formula, space group, case, method, result, lab value
Al3CdBi, P21/m, -, DFT-r2SCAN, D(E) averaged from about 0.2 eV below to about 0.2 eV above EF 0.403 states/eV per atom, -
HfZr7C4As, R3m, -, MACE-MPA-0 (machine-learned potential), VRH shear modulus G 55.79 GPa; E_VRH 142.9 GPa; c11 243.5 GPa; c12 79.81 GPa; c13 62.17 GPa; c33 132.1 GPa, -
ZnY2Pd3 intermetallic, P4/mmm, -, PET-OMat-S (machine-learned potential), c44 32.27 GPa; Poisson's ratio from the Hill-averaged bulk and shear moduli 0.355; vL (polycrystal) 4.085 km/s; polycrystalline transverse sound velocity 1.937 km/s; θD from elastic constants 241.8 K, -
calcium zirconium oxide, P4/mbm, -, MACE-MPA-0 (machine-learned potential), cell volume per atom 13.7 Å³/atom, CaZrO3 (Pm-3m): volume 12.99 Å³/atom (diffraction)
ScIrCoSn intermetallic, F-43m, -, WC, total magnetic moment per atom 0.26 μB per atom, -
nickel vanadium germanide (Ni4V2Ge5), Ibam, same cell size and shape as Ti4V2Ge5, DFT-PBEsol, D(E) averaged from about 0.4 eV below to about 0.4 eV above EF 0.760 states/eV per atom, -
CdZnSSe, R3m, -, HSE06@PBE, theoretical minimum direct energy gap 2.128 eV, "Cd0.5Zn0.5S0.5Se0.5 (wurtzite, P63mc): band gap 2.43 eV (film, 300 K, optical transmission)"
cadmium titanium oxide, Pnma, uniaxial [001] strain of -1.6%, DFT-PBEsol, theoretical E_gap 2.20 eV, "unstrained CdTiO3 (Pnma): band gap 2.8 eV (powder, diffuse reflectance)"